Relaxed structures from a DFT study of Sr on Sb's site in Sb2S3 (Pnma)

They can include metastable forms and reference structures, such as a clean host or a free molecule. Learned potentials proposed many of the starting structures, and made any amorphous part.

A periodic cell (S36Sb23Sr, charge -1), relaxed in r2SCAN+rVV10 with forces of up to 0.12 eV/Å left:
60
Lattice="0 0 -11.2231 0 -11.4668 0 -11.522 0 0" pbc="T T T"
Sr -0.007 -10.677 -10.823
Sb -9.676 -6.975 -10.64
Sb -1.86 -6.969 -10.62
Sb -5.756 -6.831 -10.347
S -9.651 -1.522 -10.168
S -1.912 -1.53 -10.167
S -5.785 -1.459 -10.144
S -9.51 -9.096 -9.391
S -5.762 -9.102 -9.431
S -2.01 -9.094 -9.387
Sb -0.017 -2.661 -8.855
Sb -7.678 -2.559 -8.851
S -11.52 -6.221 -8.808
Sb -3.883 -2.56 -8.842
S -7.644 -6.129 -8.712
S -3.868 -6.144 -8.706
S -0.01 -0.563 -7.429
S -7.703 -0.506 -7.394
S -3.842 -0.506 -7.394
Sb -11.507 -8.171 -7.234
Sb -7.672 -8.152 -7.245
Sb -3.832 -8.169 -7.227
S -5.764 -3.396 -6.66
S -9.606 -3.43 -6.617
S -1.922 -3.429 -6.627
S -9.607 -7.108 -5.928
S -5.742 -7.115 -5.855
S -1.888 -7.115 -5.93
Sb -9.613 -1.156 -5.628
Sb -1.935 -1.158 -5.628
Sb -5.776 -1.135 -5.633
Sb -11.512 -4.572 -4.861
Sb -7.672 -4.561 -4.856
Sb -3.836 -4.564 -4.855
S -7.689 -10.007 -4.613
S -3.863 -10.007 -4.612
S -0.018 -10.105 -4.543
S -7.687 -2.268 -3.904
S -3.844 -2.267 -3.911
S -0.003 -2.284 -3.89
Sb -5.78 -8.906 -3.384
Sb -9.625 -9.057 -3.206
Sb -1.928 -9.059 -3.216
S -9.578 -5.193 -3.119
S -5.753 -5.158 -3.11
S -1.93 -5.196 -3.121
S -9.501 -11.077 -1.775
S -2.031 -11.073 -1.775
S -5.763 -10.941 -1.8
Sb -9.568 -3.164 -1.596
Sb -1.913 -3.172 -1.591
Sb -5.739 -3.144 -1.563
S -7.705 -8.043 -1.066
S -3.826 -8.042 -1.053
S -0.001 -7.995 -0.966
S -11.497 -4.27 -0.352
S -7.647 -4.269 -0.341
S -3.83 -4.276 -0.337
Sb -7.682 -10.296 -0.09
Sb -3.852 -10.299 -0.091

A periodic cell (S36Sb23Sr, charge +1), relaxed in r2SCAN+rVV10 with forces of up to 0.11 eV/Å left:
60
Lattice="0 0 -11.2231 0 -11.4668 0 -11.522 0 0" pbc="T T T"
Sb -3.807 -10.129 -11.082
Sr -11.396 -10.854 -10.505
Sb -5.802 -6.879 -10.532
Sb -2.001 -6.888 -10.477
Sb -9.586 -6.888 -10.229
S -9.611 -1.676 -10.21
S -1.894 -1.576 -10.227
S -5.77 -1.46 -10.212
S -5.761 -9.112 -9.443
S -2.016 -9.098 -9.352
S -9.512 -9.107 -9.23
Sb -7.621 -2.591 -8.886
Sb -3.868 -2.56 -8.892
Sb -0.018 -2.735 -8.841
S -7.743 -6.178 -8.671
S -3.836 -6.171 -8.736
S -0.008 -6.216 -8.623
S -11.509 -0.598 -7.495
S -7.692 -0.527 -7.436
S -3.834 -0.507 -7.449
Sb -3.927 -8.254 -7.304
Sb -11.425 -8.272 -7.188
Sb -7.667 -8.255 -7.08
S -9.591 -3.436 -6.664
S -5.738 -3.406 -6.677
S -1.916 -3.444 -6.691
S -1.944 -7.167 -5.97
S -9.59 -7.177 -5.857
S -5.744 -7.059 -5.94
Sb -9.569 -1.178 -5.667
Sb -1.939 -1.188 -5.684
Sb -5.761 -1.142 -5.67
Sb -7.645 -4.551 -4.875
Sb -11.479 -4.55 -4.883
Sb -3.841 -4.531 -4.882
S -3.911 -10.061 -4.648
S -7.729 -9.958 -4.575
S -0.105 -10.021 -4.577
S -11.513 -2.281 -3.924
S -7.679 -2.256 -3.937
S -3.831 -2.235 -3.948
Sb -2.026 -8.632 -3.753
Sb -5.802 -8.915 -3.361
S -9.566 -5.212 -3.164
S -1.923 -5.189 -3.163
Sb -9.733 -9.037 -3.119
S -5.735 -5.16 -3.142
S -9.514 -11.101 -1.765
S -5.695 -10.915 -1.796
Sb -9.58 -3.211 -1.605
Sb -5.731 -3.165 -1.561
Sb -1.873 -3.215 -1.587
S -1.599 -10.26 -1.525
S -0.443 -8.564 -1.164
S -7.695 -8.043 -1.001
S -3.897 -7.886 -0.901
S -11.49 -4.391 -0.402
S -7.637 -4.32 -0.37
S -3.808 -4.315 -0.348
Sb -7.632 -10.372 -0.19

A periodic cell (S36Sb23Sr, atomic moments summing to 0.5 μB), relaxed in r2SCAN+rVV10 with forces of up to 0.15 eV/Å left:
60
Lattice="0 0 -11.2231 0 -11.4668 0 -11.522 0 0" pbc="T T T"
Sb -3.788 -10.135 -11.068
Sr -11.393 -10.845 -10.533
Sb -5.806 -6.88 -10.526
Sb -1.963 -6.901 -10.451
Sb -9.589 -6.893 -10.218
S -9.621 -1.681 -10.205
S -1.884 -1.576 -10.22
S -5.776 -1.48 -10.205
S -5.754 -9.098 -9.413
S -9.485 -9.129 -9.266
S -2.005 -9.115 -9.332
Sb -7.632 -2.615 -8.862
Sb -3.87 -2.566 -8.904
Sb -0.01 -2.753 -8.835
S -7.748 -6.189 -8.666
S -3.81 -6.171 -8.722
S -11.51 -6.262 -8.594
S -11.512 -0.598 -7.495
S -7.694 -0.515 -7.455
S -3.833 -0.516 -7.459
Sb -3.932 -8.243 -7.283
Sb -11.384 -8.344 -7.109
Sb -7.677 -8.287 -7.056
S -9.596 -3.418 -6.685
S -5.751 -3.409 -6.702
S -1.918 -3.447 -6.682
S -1.965 -7.159 -5.946
S -5.755 -7.067 -5.937
S -9.584 -7.166 -5.843
Sb -5.767 -1.151 -5.683
Sb -1.945 -1.189 -5.671
Sb -9.583 -1.118 -5.691
Sb -3.839 -4.581 -4.858
Sb -11.488 -4.528 -4.903
Sb -7.663 -4.533 -4.878
S -3.929 -10.081 -4.666
S -7.729 -9.967 -4.596
S -0.046 -10.003 -4.609
S -3.835 -2.252 -3.95
S -11.514 -2.258 -3.938
S -7.67 -2.246 -3.939
Sb -2.147 -8.57 -3.781
Sb -5.781 -8.927 -3.378
Sb -9.739 -9.053 -3.184
S -9.57 -5.189 -3.169
S -1.916 -5.173 -3.16
S -5.744 -5.168 -3.138
S -9.497 -11.09 -1.761
S -5.693 -10.911 -1.793
Sb -9.577 -3.194 -1.599
Sb -5.733 -3.155 -1.572
Sb -1.874 -3.183 -1.588
S -1.621 -10.272 -1.533
S -0.468 -8.571 -1.19
S -7.656 -8.021 -0.991
S -3.887 -7.885 -0.861
S -11.497 -4.383 -0.418
S -7.64 -4.312 -0.379
S -3.799 -4.306 -0.36
Sb -7.634 -10.347 -0.181

A periodic cell (S36Sb23Sr, charge -1), relaxed in r2SCAN+rVV10:
60
Lattice="0 0 -11.2231 0 -11.4668 0 -11.522 0 0" pbc="T T T"
Sb -5.75 -6.934 -10.478
Sb -9.663 -6.861 -10.392
Sb -1.852 -6.866 -10.406
S -9.612 -1.414 -10.173
S -1.946 -1.417 -10.178
S -5.776 -1.445 -10.143
S -5.777 -9.208 -9.558
S -9.595 -9.169 -9.513
S -1.934 -9.175 -9.518
Sb -0.011 -2.53 -8.97
Sb -7.695 -2.554 -8.893
Sb -3.85 -2.556 -8.903
S -0.003 -6.211 -8.766
S -7.676 -6.234 -8.704
S -3.863 -6.242 -8.719
S -7.698 -0.534 -7.372
S -3.827 -0.539 -7.376
S -0.005 -0.528 -7.364
Sr -0.001 -8.775 -7.244
Sb -7.652 -8.198 -7.074
Sb -3.87 -8.212 -7.071
S -5.762 -3.43 -6.652
S -9.606 -3.452 -6.606
S -1.9 -3.455 -6.603
S -9.448 -7.178 -5.804
S -2.073 -7.175 -5.813
S -5.753 -7.094 -5.848
Sb -9.579 -1.193 -5.589
Sb -5.764 -1.184 -5.636
Sb -1.956 -1.193 -5.596
Sb -11.492 -4.579 -4.883
Sb -7.674 -4.586 -4.855
Sb -3.791 -4.587 -4.859
S -7.69 -10.06 -4.552
S -3.868 -10.068 -4.558
S -0.017 -10.067 -4.555
S -11.514 -2.315 -3.87
S -7.666 -2.282 -3.882
S -3.845 -2.287 -3.88
Sb -1.971 -8.901 -3.362
Sb -9.59 -8.893 -3.342
Sb -5.787 -8.957 -3.217
S -9.579 -5.175 -3.099
S -5.745 -5.205 -3.088
S -1.91 -5.175 -3.103
S -9.619 -10.956 -1.819
S -5.769 -11.016 -1.783
S -1.93 -10.95 -1.804
Sb -5.74 -3.193 -1.576
Sb -9.557 -3.134 -1.601
Sb -1.914 -3.134 -1.604
S -7.677 -8.07 -1.102
S -3.865 -8.057 -1.071
S -0.008 -7.99 -1.028
S -7.66 -4.272 -0.317
S -3.808 -4.269 -0.318
S -11.495 -4.209 -0.35
Sb -7.694 -10.297 -0.056
Sb -0.01 -10.279 -0.115
Sb -3.851 -10.293 -0.035

A periodic cell (S36Sb23Sr, charge +1), relaxed in r2SCAN+rVV10 with forces of up to 0.16 eV/Å left:
60
Lattice="0 0 -11.2231 0 -11.4668 0 -11.522 0 0" pbc="T T T"
Sb -3.876 -10.286 -11.207
Sb -9.453 -7.056 -10.55
Sb -5.791 -6.882 -10.52
Sb -1.986 -6.893 -10.371
S -9.62 -1.428 -10.16
S -5.791 -1.426 -10.158
S -1.938 -1.411 -10.178
S -9.596 -9.263 -9.521
S -5.735 -9.172 -9.547
S -1.942 -9.196 -9.483
Sb -7.694 -2.534 -8.873
Sb -3.85 -2.49 -8.873
Sb -0.033 -2.532 -8.938
S -7.658 -6.297 -8.757
S -3.965 -6.212 -8.814
S -0.709 -6.22 -8.079
Sb -3.867 -8.253 -7.358
Sr -11.403 -8.98 -7.26
S -0.007 -0.553 -7.324
S -7.699 -0.531 -7.347
S -3.849 -0.484 -7.347
Sb -7.606 -8.279 -7.082
S -9.599 -3.452 -6.59
S -5.755 -3.415 -6.615
S -1.932 -3.376 -6.581
S -1.764 -6.912 -6.428
S -5.673 -7.121 -5.95
S -9.418 -7.231 -5.844
Sb -5.785 -1.158 -5.616
Sb -9.579 -1.219 -5.537
Sb -1.958 -1.156 -5.541
Sb -7.7 -4.575 -4.854
Sb -3.848 -4.516 -4.858
Sb -11.52 -4.551 -4.849
S -7.621 -10.047 -4.598
S -3.8 -9.861 -4.607
S -11.5 -10.017 -4.504
S -7.686 -2.293 -3.847
S -3.85 -2.27 -3.827
S -0.007 -2.295 -3.843
Sb -9.555 -8.816 -3.462
Sb -5.725 -8.837 -3.415
Sb -1.871 -8.875 -3.111
S -9.605 -5.203 -3.1
S -5.748 -5.2 -3.102
S -1.912 -5.24 -3.117
S -9.55 -10.952 -1.845
S -1.935 -10.964 -1.813
S -5.769 -10.857 -1.807
Sb -5.753 -3.211 -1.567
Sb -1.901 -3.247 -1.559
Sb -9.596 -3.197 -1.547
S -11.517 -8.068 -1.081
S -7.77 -7.995 -0.963
S -3.775 -8.021 -1.022
S -11.5 -4.32 -0.263
S -7.677 -4.315 -0.293
S -3.825 -4.309 -0.298
Sb -7.689 -10.394 -0.12
Sb -11.462 -10.348 -0.143

A periodic cell (S72Sb47Sr, charge -1), relaxed in r2SCAN+rVV10:
120
Lattice="0 11.4668 -11.2231 0 -11.4668 -11.2231 -11.522 0 -11.2231" pbc="T T T"
Sb -9.574 -1.159 -28.034
S -7.647 1.422 -26.978
S -7.673 -2.265 -26.313
Sb -9.562 2.608 -25.812
S -9.6 -5.178 -25.535
S -9.604 6.281 -25.528
S -9.603 0.547 -24.238
S -5.768 0.51 -24.207
Sb -5.759 -3.167 -24.014
Sb -9.597 -3.142 -24.022
S -7.685 3.455 -23.473
S -7.683 -4.255 -22.75
S -7.685 7.208 -22.756
Sb -7.71 1.193 -22.467
Sb -3.869 1.189 -22.461
Sb -9.599 4.573 -21.719
Sb -5.718 4.563 -21.692
Sb -9.67 -6.829 -21.562
S -9.6 -1.428 -21.384
S -5.758 -1.43 -21.371
S -1.926 -1.405 -21.382
S -9.595 10.062 -21.383
S -9.6 -9.151 -20.692
S -9.606 2.32 -20.72
S -5.779 2.296 -20.735
S -1.931 2.317 -20.692
Sb -11.519 8.969 -20.157
Sb -7.68 -2.534 -20.127
Sb -3.836 -2.522 -20.1
Sb -7.685 8.945 -20.098
S -3.849 -6.233 -19.954
S -7.678 5.233 -19.956
S -7.675 -6.229 -19.888
S -3.855 5.236 -19.888
S -7.698 -0.51 -18.601
S -3.845 -0.498 -18.587
S 0 -0.482 -18.576
S -7.677 10.968 -18.586
Sr -0.003 2.716 -18.416
Sb -7.715 3.235 -18.419
Sb -7.62 -8.217 -18.273
Sb -3.913 3.249 -18.272
S -9.606 -3.442 -17.826
S -5.761 -3.415 -17.841
S -1.915 -3.408 -17.825
S -9.607 8.058 -17.824
S -5.765 8.053 -17.84
S -1.904 -7.142 -17.155
S -9.624 4.325 -17.156
S -5.662 -7.119 -17.097
S -5.87 4.348 -17.097
S -9.412 -7.188 -16.997
S -2.12 4.28 -16.998
Sb -5.785 -1.153 -16.851
Sb -9.608 -1.166 -16.841
Sb -1.949 -1.16 -16.81
Sb -5.736 10.314 -16.849
Sb -11.519 -4.573 -16.092
Sb -7.705 -4.565 -16.064
Sb -3.85 -4.543 -16.066
Sb 0 -4.541 -16.058
Sb -7.671 6.923 -16.066
Sb -3.819 6.902 -16.061
S -3.824 -10.01 -15.768
S -3.885 1.423 -15.753
S -7.705 1.458 -15.768
S -0.005 1.43 -15.739
S -7.686 -2.277 -15.08
S -3.85 -2.265 -15.09
S -0.001 -2.272 -15.073
S -3.836 9.191 -15.078
Sb -1.97 2.609 -14.59
Sb -5.726 -8.921 -14.469
Sb -1.916 -8.917 -14.493
Sb -5.807 2.548 -14.468
Sb -9.614 2.55 -14.495
S -5.749 -5.192 -14.303
S -1.925 -5.178 -14.313
S -5.776 6.273 -14.301
S -1.92 6.282 -14.306
S -1.914 -10.932 -12.989
S -9.617 0.538 -12.987
S -5.763 0.512 -12.983
S -1.931 0.55 -13.013
Sb -5.767 -3.167 -12.79
Sb -9.593 -3.149 -12.806
Sb -1.931 -3.144 -12.798
Sb -1.932 8.317 -12.806
S -3.858 -8.036 -12.251
S -0.004 -7.982 -12.204
S -7.672 3.434 -12.249
S -3.845 3.455 -12.247
S -0.004 3.473 -12.247
S -0.002 -4.231 -11.555
S -3.842 -4.257 -11.527
S -3.839 7.21 -11.532
S -0.001 7.236 -11.524
Sb -0.006 1.18 -11.321
Sb -0.007 -10.247 -11.237
Sb -7.665 1.191 -11.238
Sb -3.826 1.192 -11.241
Sb -5.807 4.564 -10.47
Sb -1.926 4.575 -10.493
Sb -1.857 -6.83 -10.343
S -1.924 -1.428 -10.161
S -5.766 -1.43 -10.148
S -5.752 2.3 -9.508
S -1.923 2.321 -9.496
Sb -3.842 -2.533 -8.903
Sb 0 -2.539 -8.912
S -0.005 -6.2 -8.703
S -0.001 5.239 -8.738
S -3.826 -0.509 -7.377
S 0 -0.519 -7.375
Sb -3.814 3.235 -7.195
Sb -0.003 3.227 -7.213
S -1.918 -3.441 -6.602
Sb -1.914 -1.165 -5.618
S -0.003 1.461 -4.562
S 0 -2.306 -3.873

A periodic cell (S72Sb47Sr, charge +1), relaxed in r2SCAN+rVV10:
120
Lattice="0 11.4668 -11.2231 0 -11.4668 -11.2231 -11.522 0 -11.2231" pbc="T T T"
S -11.511 -0.547 -29.797
Sr -11.402 2.501 -29.698
Sb -9.574 -1.208 -28.001
Sb -11.517 -4.555 -27.293
S -11.489 1.437 -26.964
S -7.593 1.405 -27.007
S -11.512 -2.287 -26.304
S -7.679 -2.293 -26.303
Sb -9.533 2.64 -25.933
S -9.597 6.267 -25.551
S -9.606 -5.213 -25.537
S -9.573 0.529 -24.287
S -5.715 0.516 -24.237
Sb -9.61 -3.212 -23.966
Sb -5.762 -3.218 -24.012
S -11.463 -8.017 -23.496
S -7.68 3.401 -23.504
S -11.504 7.209 -22.755
S -7.671 7.208 -22.77
S -7.692 -4.321 -22.727
Sb -11.469 -10.297 -22.584
Sb -7.729 1.105 -22.566
Sb -11.47 1.131 -22.537
Sb -3.846 1.168 -22.47
Sb -5.864 4.537 -21.863
Sb -9.428 -7.028 -21.787
Sb -9.612 4.568 -21.709
S -9.606 -1.454 -21.374
S -5.755 -1.45 -21.388
S -1.913 -1.418 -21.409
S -9.585 10.06 -21.404
S -9.625 2.27 -20.787
S -9.542 -9.211 -20.711
S -5.778 2.317 -20.741
S -1.96 2.296 -20.672
Sb -11.513 8.941 -20.197
Sb -7.667 -2.54 -20.106
Sb -3.83 -2.517 -20.107
Sb -7.672 8.954 -20.125
S -11.509 5.202 -19.985
S -7.724 5.205 -20.016
S -4.022 5.264 -20.035
S -7.58 -6.286 -19.925
S -3.767 -6.252 -19.92
S -11.52 -0.505 -18.583
S -7.676 -0.508 -18.605
S -3.825 -0.492 -18.595
Sb -3.963 3.202 -18.621
S -7.673 10.954 -18.587
Sb -7.735 3.188 -18.457
Sb -11.511 3.194 -18.441
Sb -7.535 -8.284 -18.297
S -9.587 -3.431 -17.829
S -5.74 -3.41 -17.845
S -1.91 -3.417 -17.823
S -9.596 8.026 -17.825
S -5.759 8.038 -17.835
S -1.827 4.506 -17.626
S -1.867 -7.141 -17.162
S -9.623 4.317 -17.186
S -5.834 4.315 -17.24
S -9.37 -7.254 -17.077
S -5.623 -7.135 -17.097
Sb -5.759 -1.145 -16.861
Sb -5.76 10.31 -16.862
Sb -9.586 -1.162 -16.843
Sb -1.926 -1.18 -16.795
Sb -7.684 -4.555 -16.071
Sb -11.516 -4.547 -16.077
Sb -3.829 -4.537 -16.063
Sb -7.689 6.908 -16.072
Sb -3.846 6.941 -16.086
S -7.684 1.474 -15.864
S -3.818 1.618 -15.862
S -3.787 -9.991 -15.785
S -11.504 1.477 -15.796
S -11.518 -2.286 -15.086
S -7.666 -2.279 -15.079
S -3.826 -2.268 -15.075
S -3.847 9.183 -15.054
Sb -5.762 2.627 -14.682
Sb -9.609 2.583 -14.562
Sb -5.706 -8.909 -14.515
Sb -1.877 -8.883 -14.5
Sb -1.897 2.582 -14.362
S -5.74 -5.2 -14.308
S -1.911 -5.209 -14.314
S -5.764 6.25 -14.328
S -1.906 6.241 -14.337
S -1.923 0.5 -13.065
S -5.79 0.629 -13.064
S -1.898 -10.929 -13.021
S -9.556 0.538 -13.045
Sb -9.586 -3.167 -12.822
Sb -5.753 -3.17 -12.817
Sb -1.901 -3.212 -12.763
Sb -1.923 8.27 -12.818
S -3.782 3.438 -12.315
S -0.018 3.41 -12.304
S -3.798 -8.014 -12.217
S -7.717 3.522 -12.169
S -3.835 -4.267 -11.516
S -0.001 -4.321 -11.486
S -3.831 7.179 -11.538
Sb -7.59 1.149 -11.294
Sb -3.823 1.205 -11.239
Sb -1.879 4.535 -10.555
Sb -5.655 4.634 -10.35
Sb -2.026 -6.847 -10.273
S -5.759 -1.409 -10.174
S -1.906 -1.418 -10.164
S -5.678 2.284 -9.564
S -1.908 2.277 -9.554
Sb -3.831 -2.496 -8.903
Sb -0.008 -2.526 -8.879
S -0.743 -6.203 -8.019
S -3.836 -0.484 -7.37
Sb -3.766 3.187 -7.135
S -1.934 -3.382 -6.587
Sb -1.921 -1.129 -5.601

A periodic cell (S36Sb23Sr, charge +1), relaxed in r2SCAN+rVV10 with forces of up to 0.11 eV/Å left:
60
Lattice="0 0 -11.2231 0 -11.4668 0 -11.522 0 0" pbc="T T T"
S -11.509 -4.356 -11.025
Sb -9.489 -6.935 -10.715
Sb -2.039 -6.922 -10.722
Sb -5.764 -6.872 -10.478
S -5.783 -1.411 -10.164
S -9.571 -1.336 -10.084
S -1.961 -1.326 -10.078
S -5.773 -9.176 -9.605
S -9.646 -9.107 -9.572
S -1.893 -9.097 -9.572
S -0.019 -5.642 -9.375
Sb -7.693 -2.536 -8.92
Sb -3.85 -2.529 -8.933
Sb -0.007 -2.442 -8.901
S -7.669 -6.223 -8.82
S -3.866 -6.215 -8.831
Sr -0.003 -8.802 -7.269
S -7.647 -0.529 -7.335
S -3.888 -0.529 -7.338
Sb -3.849 -8.149 -7.153
S -11.521 -0.457 -7.247
Sb -7.667 -8.156 -7.148
S -1.948 -3.45 -6.552
S -9.565 -3.446 -6.546
S -5.759 -3.471 -6.395
S -2.025 -7.115 -5.951
S -9.495 -7.128 -5.94
S -5.756 -7.054 -5.903
Sb -5.765 -1.101 -5.738
Sb -9.626 -1.199 -5.512
Sb -1.896 -1.208 -5.511
Sb -11.516 -4.617 -4.954
Sb -7.695 -4.657 -4.767
Sb -3.812 -4.663 -4.767
S -0.017 -10.062 -4.567
S -7.673 -10.045 -4.627
S -3.892 -10.045 -4.62
S 0.001 -2.335 -3.906
S -7.849 -2.395 -3.595
S -3.672 -2.395 -3.603
Sb -9.595 -8.922 -3.37
Sb -5.786 -8.95 -3.37
Sb -1.971 -8.936 -3.356
S -9.678 -5.326 -3.055
S -1.83 -5.323 -3.056
S -5.747 -5.22 -3.023
S -9.6 -10.972 -1.843
S -5.778 -10.969 -1.807
S -1.96 -10.978 -1.834
Sb -9.483 -3.273 -1.703
Sb -2.014 -3.251 -1.721
Sb -5.742 -3.132 -1.588
S -0.011 -8.042 -1.162
S -7.701 -8.077 -1.127
S -3.861 -8.071 -1.122
S -7.641 -4.216 -0.304
S -3.838 -4.209 -0.305
Sb -7.69 -10.327 -0.08
Sb -3.912 -10.312 -0.056
Sb -0.035 -10.299 -0.149

A periodic cell (S36Sb23Sr, charge +1), relaxed in HSE06:
60
Lattice="0 0 -11.2231 0 -11.4668 0 -11.522 0 0" pbc="T T T"
Sb -3.877 -10.266 -11.209
Sb -9.435 -7.066 -10.564
Sb -5.779 -6.893 -10.523
Sb -1.993 -6.914 -10.35
S -1.939 -1.417 -10.155
S -9.614 -1.434 -10.144
S -5.789 -1.432 -10.14
S -5.726 -9.163 -9.577
S -9.602 -9.247 -9.529
S -1.951 -9.198 -9.488
Sb -7.693 -2.51 -8.865
Sb -3.855 -2.47 -8.862
Sb -0.029 -2.492 -8.925
S -7.638 -6.329 -8.784
S -3.961 -6.226 -8.825
S -0.742 -6.237 -8.083
Sb -3.891 -8.234 -7.348
S -0.005 -0.561 -7.3
S -7.698 -0.547 -7.328
S -3.846 -0.505 -7.324
Sr -11.418 -8.986 -7.25
Sb -7.593 -8.263 -7.1
S -9.599 -3.437 -6.576
S -5.755 -3.408 -6.598
S -1.93 -3.378 -6.568
S -1.813 -6.938 -6.438
S -5.68 -7.108 -5.965
S -9.396 -7.263 -5.857
Sb -5.787 -1.169 -5.624
Sb -9.578 -1.231 -5.532
Sb -1.956 -1.177 -5.54
Sb -7.706 -4.558 -4.851
Sb -11.517 -4.547 -4.852
Sb -3.849 -4.502 -4.853
S -7.615 -10.038 -4.589
S -3.8 -9.855 -4.583
S -11.498 -10.016 -4.497
S -7.686 -2.305 -3.86
S -0.004 -2.311 -3.86
S -3.848 -2.279 -3.839
Sb -9.554 -8.828 -3.481
Sb -5.723 -8.856 -3.415
Sb -1.867 -8.897 -3.105
S -9.607 -5.188 -3.117
S -5.753 -5.182 -3.117
S -1.908 -5.21 -3.13
S -1.926 -10.954 -1.801
S -9.546 -10.919 -1.844
S -5.781 -10.818 -1.791
Sb -1.898 -3.255 -1.565
Sb -9.595 -3.223 -1.553
Sb -5.749 -3.24 -1.567
S -11.51 -8.074 -1.075
S -7.774 -8.01 -0.955
S -3.759 -8.031 -1.009
S -11.502 -4.294 -0.281
S -7.678 -4.308 -0.305
S -3.819 -4.298 -0.308
Sb -11.46 -10.334 -0.168
Sb -7.698 -10.386 -0.128

A periodic cell (S36Sb23Sr, charge -1), relaxed in HSE06:
60
Lattice="0 0 -11.2231 0 -11.4668 0 -11.522 0 0" pbc="T T T"
Sb -5.745 -6.949 -10.488
Sb -9.664 -6.873 -10.39
Sb -1.84 -6.877 -10.407
S -9.608 -1.426 -10.16
S -1.947 -1.428 -10.162
S -5.775 -1.456 -10.122
S -5.773 -9.205 -9.578
S -9.595 -9.16 -9.517
S -1.936 -9.16 -9.517
Sb -0.012 -2.496 -8.958
Sb -7.695 -2.532 -8.883
Sb -3.852 -2.536 -8.889
S -0.002 -6.237 -8.789
S -7.668 -6.26 -8.732
S -3.862 -6.265 -8.746
S -7.705 -0.555 -7.353
S -3.825 -0.56 -7.354
S -0.004 -0.543 -7.344
Sr -11.521 -8.762 -7.232
Sb -7.64 -8.173 -7.08
Sb -3.884 -8.178 -7.081
S -9.609 -3.441 -6.592
S -5.761 -3.418 -6.639
S -1.899 -3.445 -6.59
S -5.756 -7.085 -5.853
S -9.428 -7.193 -5.809
S -2.091 -7.19 -5.822
Sb -9.582 -1.207 -5.586
Sb -5.767 -1.195 -5.638
Sb -1.954 -1.206 -5.593
Sb -11.491 -4.569 -4.888
Sb -7.675 -4.574 -4.859
Sb -3.791 -4.575 -4.86
S -7.686 -10.06 -4.529
S -3.87 -10.062 -4.537
S -0.014 -10.06 -4.548
S -11.515 -2.332 -3.886
S -7.669 -2.296 -3.899
S -3.845 -2.299 -3.9
Sb -1.974 -8.923 -3.361
Sb -9.585 -8.915 -3.346
Sb -5.788 -8.98 -3.206
S -9.577 -5.16 -3.122
S -5.747 -5.174 -3.109
S -1.912 -5.162 -3.125
S -5.769 -10.999 -1.756
S -9.63 -10.925 -1.799
S -1.921 -10.922 -1.79
Sb -9.564 -3.161 -1.614
Sb -5.739 -3.206 -1.584
Sb -1.913 -3.161 -1.618
S -7.676 -8.083 -1.084
S -3.864 -8.07 -1.063
S -0.006 -7.997 -1.015
S -11.5 -4.202 -0.366
S -7.663 -4.256 -0.336
S -3.81 -4.255 -0.336
Sb -7.693 -10.284 -0.052
Sb -0.015 -10.263 -0.116
Sb -3.854 -10.278 -0.037

A periodic cell (S36Sb23Sr, charge +1), relaxed in DD-RSH-CAM:
60
Lattice="0 0 -11.2231 0 -11.4668 0 -11.522 0 0" pbc="T T T"
Sb -3.877 -10.269 -11.208
Sb -9.439 -7.065 -10.562
Sb -5.78 -6.892 -10.524
Sb -1.991 -6.911 -10.352
S -1.941 -1.415 -10.158
S -9.615 -1.432 -10.148
S -5.79 -1.432 -10.144
S -5.729 -9.166 -9.575
S -9.603 -9.25 -9.528
S -1.95 -9.199 -9.487
Sb -7.694 -2.514 -8.865
Sb -3.856 -2.473 -8.863
Sb -0.03 -2.495 -8.928
S -7.641 -6.326 -8.783
S -3.961 -6.225 -8.824
S -0.74 -6.238 -8.082
Sb -3.886 -8.237 -7.348
S -0.005 -0.558 -7.302
S -7.699 -0.546 -7.329
S -3.847 -0.503 -7.325
Sr -11.418 -8.984 -7.25
Sb -7.595 -8.266 -7.099
S -9.6 -3.438 -6.577
S -5.755 -3.41 -6.599
S -1.929 -3.379 -6.569
S -1.804 -6.936 -6.438
S -5.681 -7.108 -5.962
S -9.401 -7.262 -5.857
Sb -5.787 -1.168 -5.622
Sb -9.579 -1.227 -5.532
Sb -1.955 -1.175 -5.54
Sb -7.705 -4.56 -4.852
Sb -11.517 -4.549 -4.853
Sb -3.848 -4.504 -4.854
S -7.614 -10.04 -4.593
S -3.797 -9.855 -4.588
S -11.499 -10.018 -4.5
S -7.686 -2.303 -3.858
S -0.004 -2.309 -3.859
S -3.848 -2.277 -3.838
Sb -9.555 -8.827 -3.483
Sb -5.723 -8.853 -3.418
Sb -1.865 -8.896 -3.103
S -9.607 -5.19 -3.115
S -5.752 -5.184 -3.116
S -1.908 -5.212 -3.129
S -1.927 -10.957 -1.8
S -9.546 -10.921 -1.845
S -5.781 -10.82 -1.793
Sb -1.898 -3.252 -1.563
Sb -9.594 -3.219 -1.552
Sb -5.748 -3.237 -1.565
S -11.511 -8.073 -1.077
S -7.773 -8.008 -0.956
S -3.759 -8.028 -1.01
S -11.501 -4.296 -0.277
S -7.677 -4.309 -0.3
S -3.818 -4.3 -0.304
Sb -11.461 -10.336 -0.164
Sb -7.697 -10.386 -0.125
